- Sr₃MgRu₂O₉ in P3̄m1: r2SCAN E_hull 0.0 meV per atom, atomization energy per atom 5.36 eV/atom, crystal density 5.76 g/cm^3
- rocksalt TaC: r2SCAN unscreened plasma energy of the conduction electrons 8.44 eV, plasmonic quality factor −ε1/ε2 at 633 nm 1.0, fraction of incident sunlight absorbed by an opaque specimen 30 %, daylight transmission at 10 nm thickness 46 %, absorptive part ε2 of the interband dielectric function averaged from 800 to 2500 nm 12 [experimental value: plasma energy 7.9 eV (fit to optical phase data)]
- Zr₂CuGeSi₃ in Cmcm: r2SCAN Vzz(Cu) 0.95 ×10²¹ V/m², Cu quadrupolar asymmetry parameter ηQ 0.11, Cu quadrupolar coupling constant CQ (absolute value) 5.07 MHz, highest Cu NQR frequency 2.54 MHz, Vzz(Ge) -11.5 ×10²¹ V/m², Ge quadrupolar asymmetry parameter ηQ 0.15
- K2GeO3 in Cmc21: r2SCAN shifted to the HSE06 gap long-wavelength limit of the optical refractive index n∞ 1.59, electronic contribution to the dielectric constant 2.53, refractive index at 589 nm 1.61, long-wavelength Δn 0.022, optical birefringence at 589 nm 0.023, Abbe number (νd) 46